Simulation summary

Sn5MnV2Si (space group C2), (001) plane strained biaxially by +1.2% / r2SCAN meta-GGA / density of states within about 0.2 eV of the Fermi level: 0.585 states/eV per atom / spin polarisation near the Fermi level: 4.91 % / largest spin moment on one atom: 3.634 μB / energy relative to the unstrained cell: 0.180 meV/atom / mean in-plane stress, positive in tension: 0.493 GPa
Co3Ir3W2 (space group P-6m2) / PET-OMat-S (machine-learned potential) / shear modulus (Hill average): 161.7 GPa / Young's modulus (Hill average): 410.7 GPa / elastic constant C11: 533.2 GPa / elastic constant C12: 183.2 GPa / elastic constant C13: 174.9 GPa / elastic constant C33: 548.9 GPa
ZrO2 (zirconia) (space group P42/nmc), sheared by +1.5% between the [100] and [001] axes / r2SCAN meta-GGA / mean electron mass: 0.83 electron masses
FeYb2H6 (space group Fm-3m) / r2SCAN meta-GGA / onset of strong absorption (10 per μm): 4.437 eV / reflectance at 589 nm: 14.84 % / refractive index at 589 nm: 2.253 / extinction coefficient at 589 nm: 0.001 / refractive index at 193 nm: 1.974 / extinction coefficient at 193 nm: 1.723
Pd4MnSc5 (space group P4/mmm) / r2SCAN+rVV10 / net moment: 0.3 μB per atom
W3Au (space group Pm-3n) / AM05 / density of states within about 0.2 eV of the Fermi level: 0.690 states/eV per atom
AlIrCa2O6 (space group C2/m) / r2SCAN meta-GGA / density of states within about 0.2 eV of the Fermi level: 0.312 states/eV per atom / spin polarisation near the Fermi level: -92.78 % / largest spin moment on one atom: 1.083 μB
Ag3Ni12Fe (space group P4/mmm) / HSE06 hybrid DFT / computed band gap: 0.0 eV
NiFe2Mn (space group P4/mmm), (001) plane strained biaxially by +0.8% / vdW-DF-cx (remark: doubtful) / density of states within about 0.2 eV of the Fermi level: 1.097 states/eV per atom / mean Fermi velocity: 3.009 10⁵ m/s / spin polarisation near the Fermi level: 9.75 % / largest spin moment on one atom: 1.826 μB
Mn8CrVTa6 (space group I4/mmm) / SCAN+rVV10 (remark: doubtful: it includes the strain energy of another functional's geometry) / energy of formation: -0.1 eV per atom
BiSnCaBaO6 (space group F-43m) / GGA-PBEsol / energy of formation: -1.9 eV per atom
Lu3Ru2Zn4 (space group C2/m) / GGA-PBEsol / volume: 18 Å³ per atom
Fe2HfB2 (space group I4/mmm), (001) plane strained biaxially by -0.75% / GGA-PBEsol / mean in-plane stress, positive in tension: -4.220 GPa
C2H12B2N2 (space group P21/c) / HSE06+D3 (remark: doubtful: two programs disagree under rVV10) / volume: 7 Å³ per atom [observed: volume = 7.55 Å³/atom (100 K, diffraction)]
Co3CrSb4 (space group P-3m1), up-up-down spin configuration / DFT-LDA / computed band gap: 0.0 eV
CFN (space group Imm2), 1 GPa / B1WC / computed smallest direct gap: 7.677 eV